DFT results

MgCdPtO4 (space group Imma) by r²SCAN → mass per unit volume 7.723 g/cm³, avg. NN distance rNN 2.048 Å, unit cell dimension a 6.100 Å, length of lattice vector b 6.312 Å, unit-cell parameter c 8.842 Å, avg. distance from Cd to its 4 NNs 2.173 Å
In5AlSb5As (space group P3m1, no. 156) by r²SCAN (remark: without LO-TO splitting) → highest Γ-point phonon frequency 312 cm-1
sodium titanium chromium sulfide (Na2TiCrS4) (space group P2/m, no. 10) by mBEEF (remark: doubtful: the cell isn't fully relaxed) → average DOS within approximately ±0.2 eV of the Fermi level 0.370 states/eV per atom, degree of spin polarisation around EF 100 %, max. atomic spin moment ms 3.206 Bohr magnetons
VW2N3 (space group Cm) by r²SCAN → average DOS within approximately ±0.2 eV of the Fermi level 0.518 states/eV per atom, direction-averaged Drude plasma frequency 6.303 eV, orientationally averaged ρλ figure of merit 6.694 10⁻¹⁶ Ω m²
8H-SiC, +3% strain along the [1-100] axis, no transverse cell relaxation by GFN1-xTB (tight binding) → calculated bandgap 2.09 eV; vs expt.: unstrained SiC (8H, P63mc): band gap = 2.86 eV (indirect, exciton gap)
iridium sulfide (Ir3S8) (space group R-3, no. 148) by r²SCAN (remark: without LO-TO splitting) → highest Γ-point phonon frequency 433 cm-1
γ-InSe (space group R3m) by HSE06+D3(BJ) → volume 28.1 A^3/atom
Pb2CGe (space group R3m) by PET-OMAD-S (machine-learned potential) → enthalpy of formation 1.02 eV atom⁻¹
ordered Mg0.5Zn0.5O (space group P-3m1, no. 164), uniaxial strain ∥ [0001]: +1% by r²SCAN → average transverse strain -0.227 %
half-Heusler NbRhSn, uniaxial strain ∥ [111]: +1.5% by r²SCAN → volume 19.7 A^3/atom; vs expt.: unstrained NbRhSn (F-43m): volume = 19.21 Å³/atom (diffraction)
NbPd3Zn2 (space group P4/mmm) by MACE-MPA-0 (machine-learned potential) → polycrystalline shear modulus in the Voigt-Reuss-Hill approximation 61.83 GPa, Hill Young's modulus EH 163.3 GPa, elastic stiffness c11 234.6 GPa, elastic stiffness c12 109.6 GPa, elastic stiffness c13 123.7 GPa, elastic stiffness c33 188.4 GPa
calcium gallium indium sulfide (CaGaInS4) (space group P4/nbm, no. 125) by M06-2X → calculated direct gap Eg,dir 6.254 eV